With DFT (LDA), we obtain for W₃VCN (space group Imm2) a density of states N(E) averaged over approximately EF ± 0.2 eV of 0.412 states/eV per atom.
Calculations on SrCu₂O₂ (space group I4₁/amd) with r2SCAN+D4 yield an ε(0) of 13.
With DFT-HSE06, we obtain for Ba2Te2SeS (space group P1) a longest Ba bond length in the first coordination shell of 3.643 Å.
With DFT (LDA), we obtain for Rb₃TeF (space group Pm3̄m) an average volume per atom of 31 Å3/atom.
Calculations on TiPdGe (space group P6₃/mmc) with DFT-r2SCAN yield a formation enthalpy of -0.6 eV atom⁻¹.
With rSCAN, we obtain for ordered Mg₀.₂Cd₀.₂Zn₀.₆O (space group Imm2) (remark: doubtful: it includes the strain energy of another functional's geometry) a formation enthalpy of -1.8 eV atom⁻¹.
Experimentally, YGa2 (P6/mmm) has a volume of 21.05 Å³/atom (diffraction). With DFT-PBEsol, we obtain for YGa2 (space group P6/mmm) an average volume per atom of 20 Å3/atom.
With DFT (LDA), we obtain for MgHgZn2Te4 (space group P3m1) an electron effective mass m* of 0.06 m_0.